Formula & Space group & Theory & V/N [Å³/atom] & expt. \\
\hline
Zn4SnO5 & P21 & r2SCAN+rVV10 & 14.0 & - \\
Sc$_2$Te$_2$S & C2/m, No. 12 & r2SCAN+rVV10 & 27.5 & - \\
Ta2SiO7 & Cmmm & r2SCAN+rVV10 & 11.4 & - \\
strontium scandium oxide (SrSc$_2$O$_2$) & P4/mmm, No. 123 & r²SCAN & 20.7 & - \\
LiMnAs & P4/nmm & r2SCAN+rVV10 & 17.9 & volume = 18.72 Å³/atom (diffraction) \\
RuAl2Si & Cmcm & r²SCAN & 14.5 & - \\
yttrium iron ruthenium oxide (Y$_2$FeRuO$_7$) & Imma, No. 74 & r2SCAN+U & 11.8 & - \\
magnesium manganese vanadium oxide (Mg$_3$MnV$_2$O$_6$) & P2/m, No. 10 & r2SCAN+U & 9.8 & - \\